Computed values

MgAl2SiF12 (R-3, #148), temperature: 300 | r2SCAN | c-axis κ_lat at 300 K from first-principles Boltzmann transport (r²SCAN): 6.57 W m-1 K-1
CsAgSe (P63/mmc, #194) | HSE06 | theoretical smallest valence-to-conduction band separation at the same k-point: 1.28 eV
GeO2 (P2/m, #10) | HSE06 | volume: 10 Å³ per atom; vs lab value: GeO2 (P42/mnm): volume 9.22 Å³/atom (diffraction)
Tl2CuCdScTe4 (R3m, #160), temperature: 600, bands: hse06, doping: 19 | Boltzmann transport at a constant relaxation time (r2SCAN's bands fitted to HSE06's, with spin-orbit coupling) | thermopower at 600 K for 10¹⁹ cm⁻³ hole doping within the constant scattering time approximation: 322 μV K⁻¹ | transport effective mass at a hole density of 10¹⁹ cm⁻³ and 600 K: 0.49 m_0 | hole Fermi-surface complexity factor (carrier density 10¹⁹ cm⁻³, T = 600 K): 1.4 | peak thermoelectric power factor (PF) for holes at 600 K with a constant relaxation time of 10 fs: 10.9 μW/(cm K²) | doping-optimized p-type power factor along the most favorable axis at 600 K for a 10 fs scattering time: 14.1 μW/(cm K²) | p-type PF_best/PF_worst at 600 K and the optimal doping for the best axis: 2.9
Cs2RbH3 (P-3m1, #164) | HSE06 | theoretical band gap: 3.4 eV
ordered Mg0.75Zn0.25O (Pm-3m, #221) | r2SCAN+rVV10 | density: 4.49 g cm⁻³ | E_compound − E_competing phases: 17 meV per atom | atomization energy per atom: 4.98 eV atom⁻¹
RbIrTaO6 (Imm2, #44) | r2SCAN | site magnetic moment (max.): 1.01 Bohr magnetons | magnetisation μ_0M: 0.00 T | energy by which FM order is favored over the best competing order: -11 meV per magnetic atom
LuCu6ScIn4O12 (P-31m), temperature: 300, grain: 50 | Boltzmann equation in PET-MAD, on a structure that the potential relaxed and DFT didn't | ratio of coherences' conductivity κ_C to total lattice thermal conductivity at 300 K (Boltzmann equation, machine-learned force field): 3.95 % | Γ_4ph/Γ_total of heat-carrying modes (300 K, BTE, ML potential): 9.9 % | MFP below which phonons contribute 50% of κ_lat at 300 K (ML potential, BTE): 98.5 nm | MLIP lattice thermal conductivity in the a direction at 300 K from the phonon BTE: 10.36 W m-1 K-1 | κ_ph,b (300 K, MLIP + BTE): 10.36 W m-1 K-1 | κ_ph ∥ c (300 K, BTE, ML potential): 10.19 W m-1 K-1